First-principles data

WC predicts that HfSn2TiS8 (space group #12) has a volume of 22.1 Å³/atom.
MACE-MPA-0 (machine-learned potential) predicts that zinc-blende manganese monotelluride (remark: not the ground state) has a volume of 33.1 Å³/atom. When MnTe (P63/mmc) is measured, the volume is 25.20 Å³/atom (diffraction).
PBEsol predicts that BaCaHf2O6 (space group Pmm2) has a volume of 13.9 Å³/atom.
rigid-ion Morse (force field) gives germanium(IV) oxide (GeO2) (space group #12) (uniaxial strain ε = -0.5% along [001]) a volume of 23.9 Å³/atom. When unstrained GeO2 (P42/mnm) is measured, the volume is 9.26 Å³/atom (diffraction).
r2SCAN gives tungsten monophosphide (WP) (space group #109) a volume of 14.5 Å³/atom. As measured, WP (Pnma) has a volume of 14.39 Å³/atom (diffraction).
vdW-DF-cx predicts that NaCl-type stannous telluride (uniaxial strain ε = +1.5% along [111]) has a volume of 31.6 Å³/atom. As measured, unstrained SnTe (Fm-3m) has a volume of 31.11 Å³/atom (diffraction).
LDA gives C4N5S3 (space group #2) a volume of 12.0 Å³/atom. Experimentally, it has a volume of 13.91 Å³/atom (293 K, diffraction).
BLYP+D3(BJ) gives MgHg3S4 (space group R3m) (+1.6% biaxial strain in the (0001) plane) a volume of 26.1 Å³/atom.
PBEsol gives Mo2Au (space group I4/mmm) (at 20 GPa) a volume of 14.7 Å³/atom.
r2SCAN+D3(BJ) gives silicon(IV) selenide (SiSe2) (space group #72) (uniaxial strain ε = +1.5% along [100]) (remark: doubtful: it relaxed to a cell whose proportions differ from the given one's by over 8%) a volume of 28.1 Å³/atom. Experiment gives unstrained SiSe2 (Ibam) a volume of 28.28 Å³/atom (diffraction).
PET-OMat-S (machine-learned potential) predicts that TaPt2Pd (space group #59) has a volume of 15.7 Å³/atom.
PBEsol predicts that SrMg3PbN4 (space group #8) has a volume of 14.6 Å³/atom.
r2SCAN+rVV10 gives Pb3Te4 (space group #166) a volume of 34.1 Å³/atom.
PET-OMAD-S (machine-learned potential) predicts that In2Se3S2 (space group #8) has a volume of 25.1 Å³/atom.
PBEsol predicts that Zr5CrN6 (space group #12) (remark: not the ground state) has a volume of 11.3 Å³/atom.
r2SCAN+D3(BJ) gives C24H20O4 (space group P21/c) (at 4 GPa) a volume of 7.6 Å³/atom. Experiment gives C24H20O4 (P21/c) at ambient pressure a volume of 9.59 Å³/atom (270 K, diffraction).